Simulation summary

[HLE16] MgO [P3m1, no. 156]: calculated Eg^dir = 5.336 eV [experiment: MgO (Fm-3m): band gap 7.7 eV (approximate)]
[PBEsol] Co3Ag2Cu [C2/m, no. 12]: lowest ω_opt(Γ) (< 0 if imaginary) = 96.31 cm-1
[r2SCAN] Cd4ZnSe5 [I-4m2, no. 119]: hole eff. mass (directional harmonic avg.) = 0.246 m_0
[PBEsol] ScAl4N5 [I-4m2, no. 119]: static dielectric constant κ = 10 [experiment: Sc0.20Al0.80N (alloy, wurtzite, P63mc): static permittivity 15 (film, along c, 300 K, capacitance-voltage)]
[PET-OMat-S (machine-learned potential)] MnNi3S4 [P-43m, no. 215]: GH = 21.63 GPa, VRH-averaged elastic modulus E = 56.60 GPa, C11 = 94.34 GPa, C12 = 26.63 GPa, C44 = 15.90 GPa, Poisson's ratio (Hill) = 0.308
[PBEsol] GaAl4Sb5 [I-4m2, no. 119] (remark: doubtful): average high-frequency dielectric constant = 12.93, polarization-averaged long-wavelength refractive index = 3.596
[r2SCAN+D3(BJ)-ATM] ZnCdAl2Cl8 [P1, no. 1]: V/N = 26 Å³/atom
[TM] La2InCd [P4/mmm, no. 123]: V/N = 30 Å³/atom